- AlPO4 (aluminum phosphate) (space group P21): HSE06 hybrid DFT mean atomic volume 16 Å^3/atom; vs observed: AlPO4 (P3121): volume = 12.89 Å³/atom (diffraction)
- Y5Pd2Cd (space group I4/mcm): r2SCAN meta-GGA mean atomic volume 26 Å^3/atom
- Cs2BaP2O6 (space group R-3m): r2SCAN meta-GGA mean atomic volume 19 Å^3/atom
- GdCrB4 (space group Pbam): r2SCAN meta-GGA mean atomic volume 10 Å^3/atom
- Ag3BiTe4 (space group P-1): r2SCAN+rVV10 mean atomic volume 27 Å^3/atom
- Y36Mo5SeO72 (space group P-1): r2SCAN meta-GGA mean atomic volume 13 Å^3/atom
- ordered Sn0.75Ge0.25Te (space group R3m): r2SCAN+rVV10 mean atomic volume 31 Å^3/atom
- Pd2B (space group Pnnm): r2SCAN meta-GGA mean atomic volume 13 Å^3/atom; vs observed: volume = 12.47 Å³/atom (diffraction)
- In31AsO48 (space group R3): r2SCANh mean atomic volume 13 Å^3/atom
- Na2AgAlP2 (space group Cmce): r2SCAN+rVV10 mean atomic volume 19 Å^3/atom
- YCu5Al7 (space group Imm2): r2SCAN meta-GGA mean atomic volume 15 Å^3/atom
- MnPt7 (space group Fm-3m): r2SCAN+rVV10 mean atomic volume 15 Å^3/atom
- NiCu5 (space group Cmmm): r2SCAN meta-GGA mean atomic volume 11 Å^3/atom
- AgBiS (space group Pnma): r2SCAN+rVV10 mean atomic volume 28 Å^3/atom
- Mg3PtAl3Ge2 (space group P-62m): r2SCAN meta-GGA mean atomic volume 17 Å^3/atom
- Sc2Mg2Zr (space group I4/mmm): r2SCAN meta-GGA mean atomic volume 24 Å^3/atom
- Li2PtAl (space group F-43m): r2SCAN meta-GGA mean atomic volume 14 Å^3/atom; vs observed: volume = 13.47 Å³/atom (diffraction)
- Tb5Ni2Bi (space group I4/mcm): r2SCAN meta-GGA mean atomic volume 25 Å^3/atom
- FeHf14ZrO32 (space group P1): r2SCAN0 mean atomic volume 11 Å^3/atom
- pyrochlore Bi2Os2O7: r2SCAN meta-GGA mean atomic volume 13 Å^3/atom
- Er4ZnIn3 (space group P4/mmm): r2SCAN+rVV10 mean atomic volume 24 Å^3/atom
- LiMgPdSb (space group F-43m): r2SCAN+rVV10 mean atomic volume 17 Å^3/atom
- BiSbS3 (space group Pnma): r2SCAN+rVV10 mean atomic volume 25 Å^3/atom
- In2TeSe2 (space group I41md): r2SCANh mean atomic volume 35 Å^3/atom
- Th2C (space group R-3m): r2SCAN meta-GGA mean atomic volume 25 Å^3/atom
- rhodium(III) oxide(II): r2SCAN meta-GGA mean atomic volume 10 Å^3/atom
- chalcopyrite zinc silicon phosphide: r2SCAN meta-GGA mean atomic volume 19 Å^3/atom
- Zr2Nb2C3 (space group R-3m): r2SCAN meta-GGA mean atomic volume 14 Å^3/atom
- BaMgO2 (space group R-3m): r2SCAN meta-GGA mean atomic volume 15 Å^3/atom
- Fe5Zn4 (space group I4/mmm): r2SCAN meta-GGA mean atomic volume 13 Å^3/atom
- Zn17RhW18N36 (space group C2/m): r2SCAN meta-GGA mean atomic volume 10 Å^3/atom
- Zr3N4 (zirconium(IV) nitride) (space group Pnma): r2SCANh mean atomic volume 12 Å^3/atom; vs observed: Zr3N4 (I-43d): volume = 10.94 Å³/atom (diffraction)